Simulation summary

MS0 run on In2SnS(110) (I-42d), 6.6 Å thin film (remark: doubtful: it includes the strain energy of another functional's geometry) finished: surface energy = 0.42 J m-2
PBEsol+U run on HoOH (F-43m), N(O), N doping level: 25% finished: total spin magnetic moment of the cell = 15 μB, maximum local spin moment = 3.918 μB
SevenNet-0 (machine-learned potential) run on ordered CrTi2Ta0.5Nb0.5N4 (C2/m) finished: B_0 = 243 GPa
PBEsol run on Ti2Co2Pd (P4/mbm) finished: electronic density of states near the Fermi level (within about 0.2 eV) = 0.927 states/eV per atom, polycrystalline shear modulus in the Voigt-Reuss-Hill approximation = 65.13 GPa, polycrystalline Young's modulus (Hill) = 175.7 GPa, elastic constant C11 = 271.0 GPa, elastic constant C12 = 178.1 GPa, elastic constant C13 = 144.9 GPa
r²SCAN run on YMnPdSi2 (I-4m2), (100) surface, 4.0 Å film finished: net magnetization = 0.85 μB per atom
r²SCAN run on La2NiCuO6 (R-3) finished: V/N = 11.3 Å³ per atom
PBEsol run on La2Cu9Mn3As7 (P-6) (remark: not the ground state) finished: a = 9.716 angstrom, c lattice constant = 3.989 angstrom; vs measured: a = 9.938, c = 4.019 Å (173 K, diffraction)
HSE06+D3(BJ) run on TaMo3Se6Te2 (P1), I substituting for Te (next to 1 Mo and 2 Ta), 1 in 4 finished: electronic density of states near the Fermi level (within about 0.4 eV) = 0.167 states/eV per atom
r²SCAN run on ordered Cd0.8Hg0.2S0.4Se0.6 (R3m) finished: electron effective mass = 0.07 m_0
PBEsol+DMFT run on K2NiBr5 (P4/mmm), Cl substituting for Br (5-fold site), 1 in 20 (remark: doubtful: the result may owe much to the strain of another method's geometry) finished: largest paramagnetic-state d-shell local moment at long times = 1.353 μB, maximum instantaneous local moment of a d shell = 1.636 μB
MACE-MPA-0 (machine-learned potential) run on YPd3Al2 (P6_3/mmc), neutral V(Al), 36-atom cell, chemical potentials of the pure elements finished: formation energy = 2.05 eV
HSE06 run on NiGe (P4/nmm) finished: electronic density of states near the Fermi level (within about 0.4 eV) = 0.242 states/eV per atom
r²SCAN run on ordered Zr2ZnIn0.75Ga0.25 (Immm) (remark: doubtful: it includes the strain energy of another functional's geometry) finished: heat of formation = -0.36 eV atom⁻¹
HSE06 run on Ba2MgAu4Si3 (P-4m2), neutral Mg(Si) (4-fold site), 40-atom host supercell finished: electronic density of states near the Fermi level (within about 0.4 eV) = 0.360 states/eV per atom
PBEsol run on LaY2In3 (P4/mmm), Al(In) (14-fold site), sublattice concentration 1/12 finished: electronic density of states near the Fermi level (within about 0.4 eV) = 0.617 states/eV per atom
r2SCANh run on Ba2BiTaO6 (R-3), Zr substituting for Ba, 1 in 6 finished: calculated largest spacing between adjacent energy levels near the Fermi level = 2.082 eV, calculated E_gap (HOMO-LUMO) = 1.600 eV; vs measured: Ba2BiTaO6 (R-3): band gap 3.2 eV (film, 40 nm, optical absorption)
r²SCAN run on ordered Ti3In0.5Ga0.5O (Amm2) finished: V/N = 14.2 Å³ per atom
optB86b-vdW run on V2W5C2N5 (P3m1), Mo(W) (site 4 of 5), Mo doping level: 20% finished: electronic density of states near the Fermi level (within about 0.4 eV) = 0.343 states/eV per atom
r²SCAN run on Zr6CuAs2(10-10) (P-62m), 19.2 Å thin film finished: calculated band gap = 0.00 eV
LDA run on ScNiSn (F-43m), Au(Ni), sublattice concentration 1/8 finished: electronic density of states near the Fermi level (within about 0.4 eV) = 0.881 states/eV per atom
PET-OMat-S (machine-learned potential) run on W2TiMoTe8 (P3m1), neutral V(W) (site 2 of 2), 36-atom cell, chemical potentials of the pure elements (remark: doubtful: it includes the strain energy of another functional's geometry) finished: formation energy = 2.13 eV
r²SCAN run on Ag3PtAu4Al8 (P1) (remark: doubtful) finished: electronic density of states near the Fermi level (within about 0.4 eV) = 0.209 states/eV per atom
rMS-RPBEl run on TaWMo2Se8 (Imm2), Sc(Mo), sublattice concentration 1/4 (remark: doubtful: the cells may differ in a second way, such as a distortion that only some of them made, so their differences needn't come from the stated change) finished: electronic density of states near the Fermi level (within about 0.4 eV) = 0.499 states/eV per atom
PET-OMat-S (machine-learned potential) run on TiNb4C4 (I4/m) finished: heat of formation = -0.64 eV atom⁻¹